We ran DFT (PBEsol) on a BiSbSeTe2(010) slab in Cm, #8 (t_film = 4.3 Å) and found that its mean nearest-neighbour distance is 2.708 Å, its vertical distance between the film's topmost and bottommost nuclei is 4.456 Å and its closest atom–atom distance is 2.602 Å.
When a neutral vacancy on the Br sublattice (V_Br) (site 1 of 3) in a sheet of Bi2In2As3Br3 (cell size N_atoms = 20) is calculated with DFT-LDA (remark: doubtful), the workfunction is 5.47 eV.
When B2 iron rhodium in Pm-3m, #221 is calculated with DFT (PBE), the D(E) averaged from about 0.2 eV below to about 0.2 eV above E_F is 0.943 states/eV per atom, the average electron speed at the Fermi level is 3.166 10⁵ m/s, the spin polarization P close to the Fermi level is -79.23 % and the maximum spin magnetic moment on a single atom is 3.380 Bohr magnetons. In experiments on it, the ordered moment is 3.3 μB (for Fe, neutron diffraction).
When CeFeSi in P4/nmm, #129 is calculated with DFT (PBEsol), the atomic volume is 17.4 Å3/atom.
We ran DFT (PBE) on a Sr substitutional on Rb (Sr_Rb) (site 1 of 2) in Rb2SBr3I3 in R3m, #160 (25% Sr-doped) (remark: doubtful) and found that its total spin magnetic moment of the cell is 0.081 Bohr magnetons and its maximum spin magnetic moment on a single atom is 0.020 Bohr magnetons.
We ran AM05 on TiFeB2 in Pmn21, #31 (remark: not the ground state) and found that its magnetization M is 0.29 μB per atom.
We ran DFT (PBE) on a MnFeNi2(110) slab in P4/mmm, #123 (t_film = 5.6 Å) and found that its D(E) averaged from about 0.2 eV below to about 0.2 eV above E_F is 0.867 states/eV per atom, its spin polarization P close to the Fermi level is -53.48 % and its maximum spin magnetic moment on a single atom is 3.890 Bohr magnetons.
We ran r2SCAN meta-GGA on a P substitutional on Si (P_Si) (next to 1 Si and 3 Sn) in SnGe7Si4 in P3m1, #156 (6.25% P-doped) and found that its a-axis length is 3.998 Å, its c-axis length is 19.73 Å, its mean dopant-site bond length (CN = 4) is 2.499 Å and its ΔV_atom/V_atom is 0.135 %.